Calculated properties

MgZnO2 (P2/m) by DFT-r2SCAN -> volume 10.4 Å³/atom
LuYCl6 (R-3) by DFT-r2SCAN -> volume 27.7 Å³/atom
LiNb6O12 (P1) by DFT-r2SCAN -> volume 11.3 Å³/atom
Rb2SnF4 (Pnma) by DFT-r2SCAN -> volume 20.2 Å³/atom
W2B3 (Cmcm) by DFT-r2SCAN -> volume 9.4 Å³/atom
PdAu2 (P-3m1) by DFT-r2SCAN -> volume 16.6 Å³/atom
Ba3PO2N2H (P21/c) by DFT-r2SCAN -> volume 17.3 Å³/atom
ScZr2TlC2S2 (R3m) by DFT-r2SCAN -> volume 17.3 Å³/atom
(CO2)(TeF6) (P-1) by r2SCAN+rVV10 -> volume 14.2 Å³/atom
calcium selenogallate (CaGa2Se4) (C2/m) by r2SCAN+rVV10 -> volume 27.2 Å³/atom; vs observed: CaGa2Se4 (Fddd): volume = 25.00 Å³/atom (diffraction)
PdTi7Si16O48 (P1) by r2SCANh -> volume 11.6 Å³/atom
K7LiSi8 (Pa-3) by DFT-r2SCAN -> volume 30.5 Å³/atom